DFT results

At the r2SCAN+U level, orthorhombic B2 Ge1 Ni5 O10 (Pnma) shows a frequency ω of the phonon with the highest infrared intensity of 1270 cm-1, a maximum IR mode intensity of 1698 km/mol per formula unit, a summed intensity of all IR-active modes per unit volume of 75.65 km/mol per Å³, a strongest IR peak intensity normalized to the sum of all IR intensities of 13 % and an ω_max(Γ) without LO-TO splitting of 1368 cm-1.

According to r2SCAN, cubic Ru1 Ti3 (Fm-3m) has a calculated band-gap energy of 0.00 eV.

According to r2SCAN, orthorhombic Bi1 Sc1 Se1 (Pnma) has an atomic volume of 26.1 A^3/atom.

At the r2SCAN with the gap of HSE06, with independent particles level, monoclinic O3 Si1 V1 (C2/c) shows an extinction coefficient κ of the film at a wavelength of 365 nm of 0.00 and a n (film, λ = 365 nm) of 1.98.

At the r2SCAN+U level, Cu11Mn13O32 (R3) (temperature: 300, grain: 50) shows a four-phonon scattering fraction for heat-carrying modes at room temperature from the Boltzmann transport equation with r2SCAN+U of 7.5 %, a phonon mean free path at 50% cumulative lattice thermal conductivity at room temperature (BTE, r2SCAN+U) of 46.4 nm and a r2SCAN+U lattice thermal conductivity at room temperature for a grain size of 50 nm, normalized to the bulk value of 65.2 %.

At the r2SCAN level, ScPdAl (P-62m) shows a heat of formation of -0.88 eV atom⁻¹.

At the r2SCAN level, orthorhombic Ge1 Pt1 Y1 (Pnma) shows a calculated band-gap energy of 0.00 eV.

At the r2SCAN level, the (210) surface of Er3TlN (Pm-3m) shows a surface energy γ of 1.52 J m⁻².

At the r2SCAN+rVV10 level, Mn3Fe (Immm) shows an atomic volume of 12.4 A^3/atom.

According to r2SCAN, ZrRh (Cmcm) has an atomic volume of 18.0 A^3/atom. When ZrRh (Pm-3m) is measured, the volume is 17.24 Å³/atom (diffraction).

At the Boltzmann equation in r2SCAN+U level, normal spinel cobalt gallate shows a relative contribution of phonon coherences to the lattice thermal conductivity at room temperature (BTE, r2SCAN+U) of 3.35 % and an average frequency-normalised phonon broadening at room temperature from r2SCAN+U Boltzmann transport calculations of 1.54 %.

At the Meep, on r2SCAN with the gap of HSE06 level, tetragonal K1 Sc1 Te4 (P4/nbm) shows a flat-lens zone efficiency at λ = 365 nm of 12.2 %.